crystal  space group  case  method  remark  result  observed
MoBaO₄  No. 63  -  LDA  -  ΔH_f -2.8 eV/atom  MoBaO4 (scheelite, tetragonal, I41/a): formation enthalpy -1548 kJ/mol (powder, 298.15 K, solution calorimetry)
SrB₂PtO₆  No. 148  P = 4 GPa  GGA-PBEsol  -  lowest zone-centre optic mode frequency (negative when imaginary) 124.3 cm^-1; average high-frequency dielectric constant 4.470; n_avg (long-wavelength limit, mean over directions) 2.114; linear birefringence (e-ray index minus o-ray index) -0.400  -
Mn2FeGa  F-43m  -1% biaxial strain in the (001) plane  PBEsol+SOC  -  magnetic moment per atom 1.5 μB/atom  unstrained Mn2FeGa (tetragonal Heusler (D0_22-type), I4/mmm): saturation moment per atom 0.1775 μB (5 K, magnetometry)
WMoRuPt  Pmmm  -  HSE  -  theoretical bandgap energy 0.0 eV  -
zincblende CdS  No. 216  under +4.5% shear between [001] and [110]  GGA-PBEsol  doubtful  average high-frequency dielectric constant 6.462; n_avg (long-wavelength limit, mean over directions) 2.542  unstrained CdS (hawleyite, F-43m): refractive index 2.5 (at 589 nm); unstrained CdS (zincblende, F-43m): electronic permittivity 5.27
ZnHg₂CdTeS₃  No. 38  under +6.75% shear between [010] and [001]  GAM  -  lowest zone-centre optic mode frequency (negative when imaginary) 21.29 cm^-1  -
Ta2Pb2CGe3  Pmm2  -  HSE  -  ΔH_f 0.6 eV/atom  -
PdSi  P4/nmm  -  HSEsol+SOC  -  theoretical bandgap energy 0.0 eV  PdSi (B31, Pnma): band gap 0 eV (a metal, no gap)
Mg₄SrK  No. 216  -  MACE-MPA-0 (machine-learned potential)  -  ΔH_f 0.0 eV/atom  -
BiPbO₂I  No. 107  -  r²SCAN  -  onset of the high-absorption region (α ≥ 10/μm) 2.845 eV; R at 589 nm 22.59 %; refractive index at a wavelength of 589 nm 2.812; k at 589 nm 0.000; refractive index at a wavelength of 193 nm 1.695; k at 193 nm 1.927  -
VCa₂O₃  No. 71  ε_[010] = -0.8%, uniaxial  PET-OMat-S (machine-learned potential)  -  highest phonon frequency at q = 0 for the cell used in the calculation 482.9 cm^-1; E(ε) − E(0) 0.588 meV atom⁻¹; axial stress under uniaxial loading (tensile positive) -1.831 GPa  -
RhCo₄  No. 87  under biaxial strain of +2% in the (001) plane, other dimensions fixed  GGA-PBEsol  without LO-TO splitting  highest optical phonon frequency at Γ 223 cm^-1  -
ScFeCo2C  P4/mmm  -  SOGGA  -  magnetic moment per atom 0.2 μB/atom  -
HfO₂  No. 29  under +1.2% shear between [100] and [010]  r2SCAN+rVV10  -  theoretical bandgap energy 4.9 eV  unstrained HfO2 (monoclinic, P21/c): band gap 5.7 eV
CuV2O4  Fd-3m  -  WC  not the ground state  magnetic moment per atom 0.4 μB/atom  -
WAl₆O₁₂  No. 148  P = 2 GPa  GGA-PBEsol  -  ε_s 20  -